3C-SiC [F-43m] (+3.6% uniaxial strain along [110], other dimensions held) was studied in r2SCAN, where its energy relative to the unstrained cell equals 20.79 meV/atom and its uniaxial stress, positive in tension equals 17.39 GPa. Within PBE, CaCuOS [Pmmm] (remark: doubtful) is found to have a density of states within about 0.2 eV of the Fermi level of 0.253 states/eV per atom. Within PET-MAD-S 1.6 (machine-learned potential), the lutetium zinc tin carbide Lu₆ZnSnC₂ [P4/mmm, #123] (remark: without LO-TO splitting) is found to have a highest zone-center phonon of 542 cm-1. Within GFN1-xTB (tight binding), Si₂GeSn [R3m, #160] is found to have a volume of 25 Å³/atom. VPtSi [F-43m] was studied in r2SCAN, where its formation energy equals -0.5 eV/atom. Within PBEsol, the tantalum phosphide TaP [P6̄m2, #187] (pressure: 10 GPa) is found to have a density of states within about 0.2 eV of the Fermi level of 0.136 states/eV per atom. Within MACE-MPA-0 (machine-learned potential), TaNb5C6 [P-6] is found to have a shear modulus (Hill average) of 80.11 GPa, a Young's modulus (Hill average) of 218.3 GPa, an elastic constant C11 of 343.0 GPa, an elastic constant C12 of 216.4 GPa, an elastic constant C13 of 195.6 GPa and an elastic constant C33 of 503.1 GPa. the chromium titanium nitride CrTiN₂ [P4/mmm, #123] was studied in PET-OMat-S (machine-learned potential), where its shear modulus (Hill average) equals 132.7 GPa, its Young's modulus (Hill average) equals 329.8 GPa, its elastic constant C11 equals 371.3 GPa, its elastic constant C12 equals 169.0 GPa, its elastic constant C13 equals 90.84 GPa and its elastic constant C33 equals 480.1 GPa. TaNbCN [R3m, #160] was studied in MACE-MPA-0 (machine-learned potential), where its volume equals 11 Å³/atom. A sheet of MoTe2 (+0.5% biaxial strain in its plane) was studied in PBE, where its lowest optical phonon at the zone centre (negative if imaginary) equals 113.0 cm⁻¹. Within MEAM (force field), intermetallic MnFe₂ [P3̄m1, #164] (-4.5% biaxial strain in (0001), no Poisson relaxation) is found to have a lowest optical phonon at the zone centre (negative if imaginary) of 91.04 cm⁻¹. Within LDA, AlB2As3 [Cmc21] (at 16 GPa) is found to have a density of states within about 0.4 eV of the Fermi level of 0.052 states/eV per atom. Within PBEsol, intermetallic LuRhCo [Imma, #74] (under biaxial strain of -3% in the (001) plane) is found to have a longest distance from Rh to its first shell of neighbours of 3.081 Å and a strain normal to the (001) plane of 3.670 %. the gadolinium gold gallium antimonide Gd₂Au₂GaSb [P6̄m2, #187] was studied in PBEsol (remark: doubtful), where its spin polarisation near the Fermi level equals 12.36 %. CO2 [P6222] (at 6 GPa) was studied in AM05 (remark: doubtful), where its hole mass (harmonic mean over directions) equals 1.678 m_e. Within PET-OMat-S (machine-learned potential), the cobalt nickel silicide CoNiSi [P3m1, #156] is found to have a volume of 11 Å³/atom. Within rev-vdW-DF2, the tungsten molybdenum rhenium sulfide WMo₂ReS₈ [Pmm2, #25] (-1.2% axial strain in the [010] direction) is found to have a calculated band gap of 0.0 eV. CoAl2 [Cmmm] was studied in PBEsol, where its density of states within about 0.2 eV of the Fermi level equals 0.409 states/eV per atom. Within r2SCAN, ferroelectric LiTaO₃ (+0.75% axial strain in the [112̄0] direction) is found to have a volume of 11 Å³/atom. In the lab, unstrained LiTaO3 (R3c) shows a volume of 10.56 Å³/atom (diffraction). the calcium copper iron fluoride CaCuFeF₆ [P3̄1c, #163] was studied in PBE+U, where its volume equals 14 Å³/atom. Au₂NaClBr₂ [P3m1, #156] (pressure: 1 GPa) was studied in PBE, where its volume equals 24 Å³/atom. Within r2SCAN, CuPt-ordered GaAlAs₂ [R3m, #160] (pressure: 2 GPa) (remark: without LO-TO splitting) is found to have a highest zone-center phonon of 375 cm-1. Cs2SnBr6 [Fm-3m] was studied in PBE (remark: without LO-TO splitting), where its highest zone-center phonon equals 196 cm-1. When Cs2SnBr6 (Fm-3m) is measured, the highest zone-centre phonon is 222 cm⁻¹ (298 K, nu3 (t1u) mode). YMn₂GeC [Cmcm, #63] (ferromagnetic) was studied in PBEsol, where its formation energy equals -0.5 eV/atom.